DFT results

vdW-DF2 gives InGa3ScN5 (space group Imm2) (remark: doubtful: the cell and its end members may not have kept one structure) a mixing energy relative to Sc4InN5 and Ga4InN5 in the Immm structure of 10.61 meV/atom. r2SCAN predicts that HfCu2 (space group P6/mmm) (+1.5% biaxial strain in the (0001) plane) has an electronic DOS in a window of about ±0.2 eV centered on the Fermi energy of 0.467 states/eV per atom, an average band velocity magnitude at EF of 4.624 10⁵ m/s and an average in-plane stress (σxx + σyy)/2 (tensile > 0) of 3.701 GPa. rVV10 predicts that Ga3Hg3S3Te2Se (space group P31m) has an electronic DOS in a window of about ±0.4 eV centered on the Fermi energy of 0.248 states/eV per atom. HSE06+BSE predicts that Ca4ClF7 (space group Pm) has a binding energy E_bind of the lowest momentum-direct exciton of 1.100 eV, an excitation energy of the lowest-lying bright excitonic state of 6.423 eV and an index of refraction at 589 nm (excitons included) of 1.599. r2SCAN predicts that Ag3As (space group Pmmn) (remark: without LO-TO splitting) has an ω_max(Γ) of 147 cm⁻¹. HSE06 gives LaN (lanthanum mononitride) (space group P63/mmc) (remark: doubtful: it includes the strain energy of another functional's geometry) an energy difference ΔE with respect to the wurtzite phase of 280.4 meV/atom. PBEsol predicts that SnSi3Ge6 (space group Cm) (at 2 GPa) has a cell volume per atom of 22.3 A^3/atom. AM05 gives B4 magnesium monosulfide a cell volume per atom of 22.7 A^3/atom. As measured, MgS (Fm-3m) has a volume of 17.61 Å³/atom (diffraction). rVV10 predicts that ZnRh5 (space group P4/mmm) (+2.4% (001) biaxial strain, out-of-plane dimension fixed) has an electronic DOS in a window of about ±0.2 eV centered on the Fermi energy of 1.519 states/eV per atom, a ΔE vs. the undeformed cell of 22.49 meV/atom and an average in-plane stress (σxx + σyy)/2 (tensile > 0) of 9.781 GPa. mBEEF predicts that MgAgCaSi2 (space group I-4m2) has an electronic DOS in a window of about ±0.2 eV centered on the Fermi energy of 0.186 states/eV per atom. HSE06 gives ZnLiAu4Cd2Ba2 (space group C222) a calculated bandgap energy of 0.00 eV. PBEsol predicts that ZnZr2C (space group R-3m) has a stiffness matrix element C13 of 72.22 GPa, a stiffness matrix element C33 of 147.7 GPa, a stiffness matrix element C44 of 88.08 GPa, a direction-averaged Drude plasma frequency of 3.615 eV, an unscreened plasma energy in the basal plane of 4.001 eV and a Drude plasma frequency for light polarized along c of 2.682 eV. PBEsol predicts that GeSi2C3 (space group Cm) (-1% biaxial strain in the (001) plane) has a ΔE vs. the undeformed cell of 3.364 meV/atom and an average in-plane stress (σxx + σyy)/2 (tensile > 0) of -4.633 GPa. HSE06 gives CuCdOS (space group P4/nmm) ((100) biaxial strain, ε = -0.75%) (remark: without LO-TO splitting) an ω_max(Γ) of 635 cm⁻¹. PBEsol predicts that CuSrO6I (space group P312) (under uniaxial strain of +1.5% in the [1-100] direction, other dimensions fixed) (remark: without LO-TO splitting) has an ω_max(Γ) of 673 cm⁻¹. PBEsol predicts that Ir7Fe (space group Fm-3m) (at 20 GPa) (remark: not the ground state; doubtful) has an electronic DOS in a window of about ±0.2 eV centered on the Fermi energy of 1.024 states/eV per atom. HSEsol predicts that Ga7P5Sb2 (space group R3m) has a calculated lowest direct band-gap energy E_dir of 0.452 eV. HSE06 gives Ti2Ba3Se6 (space group I4/mmm) (remark: doubtful: the run may have ended in a false, metastable or unconverged electronic or spin state) a largest on-site spin moment of 0.687 μB. r2SCAN predicts that Zn3CdS4 (space group Amm2) ((001) biaxial strain, ε = -1.6%) has a cell volume per atom of 20.7 A^3/atom. r2SCAN gives β-elemental tin (space group I41/amd) (uniaxial strain ε = -1.2% along [100]) a lattice parameter c of 3.195 angstrom, a theoretical density of 7.167 g/cm³, a mean nearest-neighbour (NN) spacing of 3.043 angstrom, a shortest bond length from Sn to its first coordination sphere of 3.043 angstrom, a maximum first-shell bond length around tin of 3.195 angstrom and a mean lateral strain ε_lat of 0.500 %. Experiment gives unstrained Sn (white tin (tetragonal), I41/amd) a density of 7.31 g/cm³. Experiment gives unstrained Sn (β-Sn, I41/amd) a = 5.83, c = 3.182 Å (polycrystal, matrix phase in melt-spun Sn-3.5Ag alloy, X-ray diffraction). r2SCAN-L predicts that Sn2CdSe2Te (space group P3m1) ((0001) biaxial strain, ε = -3%) has a cell volume per atom of 27.5 A^3/atom. PET-OMat-S (machine-learned potential) gives Al8CdCaO14 (space group C2) (uniaxial strain ε = +1.5% along [010]) a cell volume per atom of 12.8 A^3/atom. r2SCAN predicts that Ge4C (space group R3m) (+3% (0001) biaxial strain, out-of-plane dimension fixed) has a lowest optical phonon frequency at Γ (imaginary shown as negative) of 54.09 cm⁻¹. PBEsol predicts that TaNi5 (space group P-62m) (-1.5% uniaxial strain along [0001]) has a cell volume per atom of 11.3 A^3/atom.